Simulation summary

crystal, space group, system, method, remark, result, lab value
B2GaN3, "Imm2, No. 44", "O replacing N (O(N)) (3-fold site), 1 of 15 replaced", DFT (r2SCAN), -, cell length a 2.766 Å; lattice constant b 8.259 Å; cell length c 3.969 Å; relative change in mean atomic volume 1.243 %, -
TiP-type AsHf, -, "(11-20) face, film thickness 9.4 Å", DFT (r2SCAN), doubtful: it includes the strain energy of another functional's geometry, surface energy per unit area 1.57 J/m^2, -
P, Cmce, "neutral P vacancy, 48-atom cell", PBE+D3(BJ), -, average nearest-neighbor outward relaxation at the defect site -0.447 Å; maximum host-atom displacement 0.762 Å, -
Ge3Si, "P63mc, No. 186", "neutral Si-on-Ge antisite defect (Si(Ge)) (next to 1 Ge and 3 Si), 32-atom supercell", DFT-LDA, -, average nearest-neighbor outward relaxation at the defect site -0.031 Å; maximum host-atom displacement 0.038 Å, -
Mn3Sn, "P63/mmc, No. 194", -, DFT-LDA, -, density of states within about 0.2 eV of the Fermi energy 1.092 states/eV per atom; DOS spin polarization near EF -10.80 %; largest on-site spin moment 2.040 Bohr magnetons, "ordered moment = 2.54 μB (single crystal, for Mn, single-crystal neutron diffraction at 300 K)"
PdPt, -, "thin (101)-oriented layer, t_film ≈ 14 Å, surface ∥ parent {111}_cubic", DFT (PBEsol), -, cell length a 2.753 Å; lattice constant b 4.764 Å; avg. NN distance rNN 2.732 Å; thickness between the outermost atoms 11.31 Å, -
LiZnN, F-43m, "(110) surface, 7.0 Å film", PET-MAD-S 1.6 (machine-learned potential), -, surface energy per unit area 1.09 J/m^2, -
Al3GaO6, "R3, No. 146", -, vdW-DF-cx, -, enthalpy of formation -2.90 eV/atom, -
Hf3SSe5, "P3m1, No. 156", "Sn replacing Hf (Sn(Hf)) (site 1 of 3), 1 of 12 replaced", PBE+D3(BJ), -, cell length a 3.719 Å; cell length c 18.00 Å; average distance from the dopant site to its 6 nearest neighbors 2.670 Å; relative change in mean atomic volume 0.478 %, -
CSc2Se, "R-3m, No. 166", -, DFT (PBEsol), -, density of states within about 0.2 eV of the Fermi energy 0.091 states/eV per atom, -
alpha-F2HK, -, "(100) face, film thickness 8.2 Å", DFT-LDA, -, calculated bandgap energy 7.01 eV, -
CGe2Si2Sn, "Imm2, No. 44", -, DFT (PBEsol), -, density of states within about 0.2 eV of the Fermi energy 0.019 states/eV per atom, -